HISS gives AlGe2Sb in I-42d (+0.8% biaxial strain in the (001) plane) a theoretical smallest direct gap of 1.051 eV, an energy relative to the unstrained cell of 1.180 meV/atom and a mean in-plane stress, positive in tension of 0.897 GPa. HSE06 hybrid DFT predicts that LaScIn$_{2}$O$_{6}$ in R$\bar{3}$ (uniaxially strained by -0.8% along [11$\bar{2}$0]) has a theoretical smallest direct gap of 4.549 eV. mTASK gives wurtzite gallium nitride a theoretical smallest direct gap of 2.814 eV. In experiments on it, the band gap is 3.5 eV (wurtzite). r2SCAN meta-GGA gives ScInAl2N4 in P2/m (at 6 GPa) a theoretical smallest direct gap of 2.333 eV. TASK predicts that ordered Si$_{0.5}$Ge$_{0.5}$ in Pmma ((010) plane strained biaxially by +3%) has a theoretical smallest direct gap of 0.850 eV. HSE06 hybrid DFT gives Ca$_{2}$Mg$_{2}$SiGe in Pmc2$_{1}$ a theoretical smallest direct gap of 0.351 eV. DD-r²SCANH predicts that indium antimonate in I$\bar{4}$ has a theoretical smallest direct gap of 6.138 eV. HSE06 hybrid DFT predicts that Ca$_{6}$SeS$_{5}$ in P$\bar{6}$2m has a theoretical smallest direct gap of 3.879 eV and a hole mass (harmonic mean over directions) of 0.485 m_e. vdW-DF-C09 gives ZnAl$_{2}$SeTe$_{3}$ in P1 (uniaxially strained by -1.5% along [001]) a theoretical smallest direct gap of 1.732 eV. HSE12 gives HgGaBr in P3m1 a theoretical smallest direct gap of 2.159 eV. r²SCAN+D3(BJ) gives γ-germanium nitride (under 10 GPa) a theoretical smallest direct gap of 2.897 eV. r2SCAN meta-GGA gives KIF2 in P63/mmc (+3% biaxial strain in the (10-10) plane, other dimensions held) a theoretical smallest direct gap of 2.137 eV. HSE06 hybrid DFT predicts that Sc$_{3}$Tl$_{2}$InTe$_{6}$ in C2/m has a theoretical smallest direct gap of 0.871 eV. BLYP+D3 gives ordered Cs$_{0.5}$K$_{0.5}$Br in R$\bar{3}$m (under 1 GPa) a theoretical smallest direct gap of 4.311 eV. HSE06 hybrid DFT predicts that ScBi2O4Br in P4/mmm has a theoretical smallest direct gap of 2.930 eV. r2SCAN meta-GGA predicts that CsY$_{2}$TlS$_{4}$ in P$\bar{6}$m2 (same cell size and shape as CsY$_{2}$TlSe$_{4}$) has a theoretical smallest direct gap of 2.938 eV. DFT (PBEsol) gives Al$_{3}$BP$_{3}$As in Pmm2 ((001) plane strained biaxially by -1%) a theoretical smallest direct gap of 0.577 eV. r2SCAN meta-GGA gives InGa$_{2}$Sb$_{3}$ in Imm2 a theoretical smallest direct gap of 0.177 eV. HSE06 hybrid DFT gives BaAl$_{2}$Se$_{2}$Te$_{2}$ in Cccm (uniaxially strained by +1% along [100]) a theoretical smallest direct gap of 3.373 eV. r2SCAN meta-GGA predicts that K2MgHfTe4 in I-42m has a theoretical smallest direct gap of 2.164 eV. HSE06 hybrid DFT predicts that MgLa2SiO6 in I4/m has a theoretical smallest direct gap of 5.112 eV. r2SCAN meta-GGA predicts that zirconium disulfide in R$\bar{3}$m ((0001) plane strained biaxially by -0.5%) has a theoretical smallest direct gap of 1.843 eV. HSE06 hybrid DFT predicts that Ba4H4At3I in I4mm has a theoretical smallest direct gap of 3.588 eV. M08-SO gives La$_{2}$OSeF$_{2}$ in R$\bar{3}$m a theoretical smallest direct gap of 5.441 eV. DD-PBE0 predicts that Mg$_{3}$Hf$_{2}$TiIr$_{3}$Al$_{3}$ in Imm2 ((001) plane strained biaxially by -0.75%) has a theoretical smallest direct gap of 1.553 eV. r²SCAN0 gives Cd$_{2}$Sn$_{3}$O$_{8}$ in C2/m (under 6 GPa) a theoretical smallest direct gap of 4.432 eV. r²SCAN0 predicts that LuBrI$_{2}$ in P2$_{1}$/m ((010) plane strained biaxially by +1.5%) has a theoretical smallest direct gap of 4.482 eV. HSE06 hybrid DFT predicts that Pb5Se4Te in R-3m (at 2 GPa) has a theoretical smallest direct gap of 0.727 eV. HSE06 hybrid DFT predicts that magnesium orthosilicate in Fddd has a theoretical smallest direct gap of 6.172 eV. Experiment gives Mg2SiO4 (forsterite, Pnma) a band gap of 8.4 eV (single crystal). DD-r²SCANH predicts that magnesium acetylide in C2/m has a theoretical smallest direct gap of 5.379 eV. r²SCAN+D3(BJ)-ATM gives ordered Sn$_{0.5}$Si$_{0.5}$O$_{2}$ in Pmmm a theoretical smallest direct gap of 2.693 eV. MS-B86bl predicts that Hf$_{3}$PtSe$_{8}$ in P$\bar{3}$m1 ((0001) plane strained biaxially by +1.6%, remaining dimensions unchanged) has a theoretical smallest direct gap of 1.092 eV.